Computed values

In2GaPSb2 (P3m1) was studied in r2SCAN+D4 (remark: doubtful), where its Voigt–Reuss–Hill shear modulus equals 26.53 GPa, its Young's modulus E in the Hill approximation equals 68.45 GPa, its C11 equals 91.30 GPa, its C12 equals 40.33 GPa, its C13 equals 29.46 GPa and its C33 equals 108.5 GPa.
Within MACE-MPA-0 (machine-learned potential), PbSrNb2O6 (I-42m, #121) is found to have an atomic volume of 13.7 A^3/atom.
Sc3InGa2N6 (C2/c, #15) was studied in DFT (r2SCAN) (remark: doubtful), where its orientationally averaged effective hole mass (harmonic average) equals 0.718 mₑ.
Within DFT (PBE), Y4Fe9Ge2Si3 (R-3m) is found to have a maximum site-projected spin moment of 1.760 Bohr magnetons.
Within DFT (r2SCAN), half-Heusler HfPtGe (F-43m, #216) is found to have an E_f of -1.09 eV/atom.
An atomically thin sheet of In2GaSe2S was studied in LAK (remark: doubtful), where its valence band maximum below the vacuum level equals 6.41 eV.
GaAlO3 (Cm, #8) (-0.75% biaxial strain parallel to (001)) was studied in DFT (PBEsol), where its d_max from O to its first coordination shell equals 2.034 Å and its strain perpendicular to the (001) plane equals 0.466 %.
Within DFT (PBE), LiGaO2 (lithium gallium oxide) (P4/mmm, #123) is found to have an orientationally averaged effective hole mass (harmonic average) of 1.268 mₑ.
Within DFT (LDA), cubic perovskite cesium lead trifluoride is found to have a unit-cell parameter a of 4.718 Å, a theoretical density of 6.281 g/cm3, an average nearest-neighbor distance of 2.554 Å, a minimum distance from F to its nearest neighbors of 2.359 Å and a d_max from F to its first coordination shell of 2.359 Å. In experiments on it, a = 4.803 Å (298 K, neutron powder diffraction) and the density is 6 g/cm³.
Sr3V2O8 (strontium orthovanadate) (R-3m, #166) was studied in DFT (r2SCAN), where its calculated electronic band gap equals 4.10 eV. As measured, it has an optical gap of 3.75 eV (powder, diffuse reflectance edge).
Within PET-MAD-S 1.6 (machine-learned potential), Al3GaO6 (Cm, #8) (-1.5% biaxial strain parallel to (010)) is found to have a lowest Γ-point phonon frequency excluding acoustic modes (imaginary reported as negative) of 161.3 cm-1.
rock-salt potassium fluoride (uniaxially strained by +2% along [001]) was studied in PBE+D3(BJ), where its static relative permittivity equals 6.2. Experimentally, unstrained KF (Fm-3m) has a static permittivity of 5.46.